PtSSe (space group C2/m), -1.5% uniaxial strain along [001], other dimensions held | optB88-vdW (remark: doubtful) | density of electronic states g(E) within roughly 0.2 eV on either side of the Fermi level: 0.123 states/eV per atom
HfZrSi2O8 (space group Amm2) | PBE+D3(BJ) | longest O bond length in the first coordination shell: 2.565 angstrom
ZrPtSe3Te, freestanding sheet, isotropic in-plane strain of +2% | LDA | WF: 4.84 eV
GeBiSbSe4 (space group I-4m2) | LDA | volume: 26.4 Å^3/atom
CdGa2Pb2 (space group Cmmm) | LDA | calculated energy band gap: 0.00 eV
rubidium hydroxide (space group P21/m), +1.5% isotropic strain within the (010) plane | LDA | volume: 15.2 Å^3/atom
LaZn2 (space group Imma), +1.6% biaxial strain in (001), no Poisson relaxation | PET-OMAD-S (machine-learned potential) (remark: doubtful: it relaxed to a cell whose proportions differ from the given one's by over 8%) | E(ε) − E(0): 4.581 meV per atom | mean in-plane stress (negative in compression): 2.180 GPa
8H-carborundum, -3% uniaxial strain parallel to [0001] | PBEsol | volume: 10.1 Å^3/atom; vs measured: unstrained SiC (8-layer polytype, P63mc): volume 10.34 Å³/atom (diffraction)
ordered Hf0.5Ti0.5C (space group Cmmm) | PET-MAD-S 1.6 (machine-learned potential) | volume: 12.4 Å^3/atom
PtCoB2 (space group I-4m2) | PBE | density of electronic states g(E) within roughly 0.2 eV on either side of the Fermi level: 0.280 states/eV per atom
rutile-type zirconium oxide | HSE06 | calculated smallest direct gap: 5.321 eV; vs measured: ZrO2 (monoclinic, P21/c): smallest direct gap 5.3 eV (electron energy loss spectroscopy)
Fe7CoNi6 (space group P4/mmm), +2.4% uniaxial strain parallel to [001] | LDA (VWN) | density of electronic states g(E) within roughly 0.4 eV on either side of the Fermi level: 1.108 states/eV per atom | spin polarisation in the vicinity of the Fermi level: -7.84 % | largest local spin magnetic moment μ_spin: 2.419 μB
BaPbV2O6 (space group P-6m2), lattice parameters set to BaCaV2O6 values | PBE (remark: doubtful: the gap is so narrow that the bands may be crossed or inverted) | calculated smallest direct gap: 0.116 eV
CdZn3S2Se2 (space group R3m), +2.4% biaxial strain in the (11-20) plane, other dimensions held | PBEsol (remark: doubtful) | average electronic part of the relative permittivity: 7.007 | orientationally averaged refractive index in the long-wavelength limit: 2.647
ordered GeS1.75Se0.25 (space group P3m1) | PBE+D3 | volume: 20.4 Å^3/atom
ordered Hf0.5Zr0.5O2 (space group Pmmn), +1.6% strain along the [100] axis, no transverse cell relaxation | PBEsol | calculated energy band gap: 4.03 eV
SnSSe (space group I212121) | PBE+D3(BJ) (remark: without LO-TO splitting) | top zone-centre optical mode: 324 cm-1
trigonal tellurium (space group P3121), +0.75% uniaxial strain parallel to [1-100] | PET-OMAD-S (machine-learned potential) (remark: without LO-TO splitting) | top zone-centre optical mode: 134 cm-1; vs measured: unstrained Te (hexagonal (trigonal) tellurium, P3121): highest zone-centre phonon 141.1 cm⁻¹ (Raman)
cadmium metastannate (space group C2/m), -1% isotropic strain within the (010) plane | PBEsol | calculated smallest direct gap: 0.479 eV; vs measured: unstrained CdSnO3 (Pnma): optical gap 3.0 eV (at an unstated temperature)
TaTi2C2N (space group P-3m1) | TPSS | density of electronic states g(E) within roughly 0.2 eV on either side of the Fermi level: 0.348 states/eV per atom
PdNi3 (space group Fm-3m) | PBE | minimum optical phonon frequency ω_min at the Γ point (imaginary modes negative): 164.7 cm-1
TaTi2Al6 (space group C222) | r2SCAN | density of electronic states g(E) within roughly 0.2 eV on either side of the Fermi level: 0.992 states/eV per atom
SnSiS2Se2, sheet | LDA (remark: doubtful: it includes the strain energy of another functional's geometry) | ΔHf: -0.38 eV/atom
CrNbN2 (space group P4/mmm) | PBEsol | volume: 9.7 Å^3/atom